Ni3In (P63/mmc); PBEsol; magnetic moment per atom: 0.12 Bohr magnetons per atom
RbCuAlF6 (P312); MS-B86bl; magnetic moment per atom: 0.11 Bohr magnetons per atom
MnCo2Ga3 (P4/mmm); LDA; magnetic moment per atom: 0.43 Bohr magnetons per atom
Ni2In-type MnFeGe (P6_3/mmc); PBEsol; magnetic moment per atom: 0.91 Bohr magnetons per atom
TbAgS2 (R-3m); r²SCAN; magnetic moment per atom: 1.50 Bohr magnetons per atom
GdAuAl4Ge2 (R-3m); r²SCAN; magnetic moment per atom: 0.90 Bohr magnetons per atom
PuRhIn (P-62m); BLYP+SOC (remark: not the ground state); magnetic moment per atom: 1.56 Bohr magnetons per atom
Co3PdNi4 (C2/m), +2% biaxial strain in the (100) plane, other dimensions held; r²SCAN; magnetic moment per atom: 1.11 Bohr magnetons per atom
AgCrP2S6 (P2/c); rev-vdW-DF2 (remark: not the ground state); magnetic moment per atom: 0.30 Bohr magnetons per atom
LaCuSb2O7Cl (P4/mmm), at 6 GPa; PBEsol+SOC; magnetic moment per atom: 0.08 Bohr magnetons per atom
TiCo5Pt4 (P4/mmm); WC; magnetic moment per atom: 0.90 Bohr magnetons per atom
Sc2TiInO6 (R3), P = 6 GPa; LDA (remark: doubtful: the smearing may have much effect on the result); magnetic moment per atom: 0.07 Bohr magnetons per atom
Mg3MnO4 (Cmmm); PBEsol (remark: not the ground state); magnetic moment per atom: 0.62 Bohr magnetons per atom
cubic FeF3 (Pm-3m), parallel spin alignment; LDA (VWN); magnetic moment per atom: 1.12 Bohr magnetons per atom
Ti2CrN3 (I4/mmm), -1.5% biaxial strain in the (001) plane; LDA; magnetic moment per atom: 0.28 Bohr magnetons per atom
C14H24CoN2O15P4 (C2/c); optB88-vdW+U; magnetic moment per atom: 0.05 Bohr magnetons per atom
ZrCrAs (Pnma), at the lattice parameters of ZrCrP; PBEsol; magnetic moment per atom: 0.00 Bohr magnetons per atom
Fe2Ru9Cu (P4/mmm); PBEsol+SOC; magnetic moment per atom: 0.10 Bohr magnetons per atom
FeCoPtNi (P2/m); vdW-DF-C09; magnetic moment per atom: 1.35 Bohr magnetons per atom [observed: Fe0.25Co0.25Ni0.25Pt0.25 (alloy, Fm-3m): saturation moment per atom = 1.456 μB (50 K, isothermal magnetization curve)]
Sr2CuNiO3Se (P4/nmm); PBEsol+SOC; magnetic moment per atom: 0.15 Bohr magnetons per atom
CoNiIn6 (P4/mmm); LDA; magnetic moment per atom: 0.06 Bohr magnetons per atom
HfMnRhFe (F-43m); r²SCAN+SOC; magnetic moment per atom: 1.35 Bohr magnetons per atom
CrFePt6 (P4/mmm), -0.8% (110) biaxial strain; r²SCAN; magnetic moment per atom: 1.01 Bohr magnetons per atom
Sr2Mn4PbSi3 (Amm2); PBEsol; magnetic moment per atom: 0.77 Bohr magnetons per atom